We ran PET-OMat-S (machine-learned potential) on PdRuYLa (F-43m) and found that its bulk elastic modulus is 86 GPa. We ran DFT (LDA) on Al5Nb3As (C2) and found that its calculated band gap is 0.00 eV. When PdPtSi (P4/nmm) is calculated with DFT-r2SCAN, the mean atomic volume is 14.6 Å^3/atom. When WTa2O8 (Cm) (+2.25% biaxial strain in the (001) plane, other dimensions held) is calculated with SevenNet-0 (machine-learned potential) (remark: without LO-TO splitting), the highest optical phonon frequency at Γ is 777 cm-1. When CuCdSr4P2As2 (Pm) is calculated with DFT-HSE06, the lowest q = 0 optical phonon frequency ν_opt (minus sign if imaginary) is 49.07 cm-1. When GaInCu2Se4 (I-4) is calculated with MS0, the ΔH_f is -0.44 eV per atom. We ran DFT-r2SCAN on Mo7Ti (P4/mmm) and found that its mean atomic volume is 15.6 Å^3/atom. When Nb4InC2P (P-6m2) is calculated with DFT-PBEsol, the lowest q = 0 optical phonon frequency ν_opt (minus sign if imaginary) is 76.56 cm-1, the ab-plane electron-phonon resistivity at 300 K is 20.69 μΩ·cm, the phonon-induced electrical resistivity in the c direction at 300 K is 47.00 μΩ·cm, the dimensionless electron–phonon coupling λ_el-ph is 0.460 and the conduction-electron mean free path at 300 K is 5.870 nm. We ran optB88-vdW on Zn2Nb3 (I4/mmm) and found that its mean atomic volume is 17.1 Å^3/atom. We ran DFT-HSE06 on chalcopyrite lithium indium telluride and found that its calculated band gap is 2.26 eV. In the lab, LiInTe2 (I-42d) shows a band gap of 1.46 eV (chalcopyrite). We ran DFT-HSE06 on Al3GaP2Sb2 (R3m) (+2.4% shear strain between [11-20] and [1-100]) and found that its calculated lowest direct bandgap is 0.436 eV, its energy difference ΔE with respect to the unstrained lattice is 1.933 meV/atom and its shearing stress is 1.049 GPa. When SnGe6Si (I-4) (+3% biaxial strain in the (001) plane) is calculated with DFT-PBEsol, the lowest q = 0 optical phonon frequency ν_opt (minus sign if imaginary) is 68.91 cm-1. We ran DFT-HSE06 on CrTa5 (C2/m) (+1% uniaxial strain along [001]) and found that its calculated band gap is 0.00 eV. We ran SevenNet-l3i5 (machine-learned potential) on Ru2CaO6 (P-31m) and found that its C44 is 25.37 GPa, its Poisson's ratio ν_H in the Hill approximation is 0.350, its polycrystalline longitudinal elastic wave velocity v_l is 5.183 km/s, its transverse elastic wave velocity in the polycrystal is 2.491 km/s and its Debye temperature from elastic constants is 354.3 K. When AlIn3Se6 (R3) (+1.5% biaxial strain in the (0001) plane, other dimensions held) is calculated with DFT-HSE06, the calculated lowest direct bandgap is 0.466 eV. When Zn2HgMgSe4 (P-4m2) (-4.5% biaxial strain in the (001) plane) is calculated with DFT-HSE06 (remark: without LO-TO splitting), the highest optical phonon frequency at Γ is 344 cm-1. When PdKRbBr4 (Pmmm) (at 6 GPa) is calculated with vdW-DF2, the lowest q = 0 optical phonon frequency ν_opt (minus sign if imaginary) is 73.95 cm-1. We ran HISS on Ag3LiCs2F6 (C2) (on the lattice of Cs2Na3LiF6) and found that its calculated band gap is 4.30 eV. We ran DFT-PBEsol on yttrium orthoaluminate (R-3c) (+2.4% biaxial strain in the (0001) plane) and found that its mean atomic volume is 10.4 Å^3/atom. In experiments on unstrained YAlO3 (P63/mmc), the volume is 12.34 Å³/atom (diffraction). When Mg2Cd3SeTe4 (R3m) (+1.6% biaxial strain in the (10-10) plane) is calculated with PET-MAD-S 1.6 (machine-learned potential), the energy difference ΔE with respect to the unstrained lattice is 3.150 meV/atom and the average of the two in-plane principal stresses (tension taken as positive) is 0.927 GPa. We ran DFT-r2SCAN on Sb3AlN3P (P3m1) and found that its density of states N(E) averaged over approximately E_F ± 0.2 eV is 0.139 states/eV per atom. We ran rSCAN on titanium digermanide (I4/mmm) (on the lattice of WGe2) and found that its calculated band gap is 0.00 eV. Experiment gives unstrained TiGe2 (Fddd) a band gap of 0 eV (metallic, no gap). When BiGaZn2O6 (R3) is calculated with DFT-HSE06, the calculated lowest direct bandgap is 2.031 eV. We ran DFT (LDA) on AlScZnSe3Te (P1) and found that its calculated lowest direct bandgap is 1.454 eV. We ran WC on Pd2LaBaP2 (P-3m1) (at 3 GPa) and found that its calculated band gap is 0.00 eV. We ran r2SCAN+D3(BJ) on NbTa2S6 (Cm) and found that its density of states N(E) averaged over approximately E_F ± 0.4 eV is 0.642 states/eV per atom, its highest Gamma-point phonon wavenumber of the calculated cell is 403.9 cm-1 and its energy of mixing ΔE_mix (reference states: TaS2 and NbS2, both in space group R3m) is -1.112 meV/atom. When Sc6SiGeC2 (Fm-3m) (+1.6% biaxial strain in the (001) plane, other dimensions held) is calculated with v2-sregTM, the calculated band gap is 0.00 eV. When Be2RbF5 (C2) is calculated with DFT-HSE06, the calculated lowest direct bandgap is 9.619 eV. We ran DFT-HSE06 on Ti2HfC2 (R-3m) and found that its density of states N(E) averaged over approximately E_F ± 0.2 eV is 0.446 states/eV per atom. When gallium selenide (Fm-3m) is calculated with DFT (LDA) (remark: without LO-TO splitting), the highest optical phonon frequency at Γ is 105 cm-1. In the lab, GaSe (ε, P-6m2) shows a highest zone-centre phonon of 308 cm⁻¹ (298 K, A1' mode, Raman). When AlTi6Sb2 (P-62m) is calculated with r2SCAN+SOC, the density of states N(E) averaged over approximately E_F ± 0.2 eV is 0.430 states/eV per atom. When AlPt2CaSr (Imm2) is calculated with DFT-PBEsol, the density of states N(E) averaged over approximately E_F ± 0.2 eV is 0.401 states/eV per atom, the G_VRH is 36.70 GPa, the Young's modulus (Voigt–Reuss–Hill average) is 95.31 GPa, the Poisson's ratio ν_H in the Hill approximation is 0.298, the polycrystalline longitudinal elastic wave velocity v_l is 3.942 km/s and the transverse elastic wave velocity in the polycrystal is 2.112 km/s.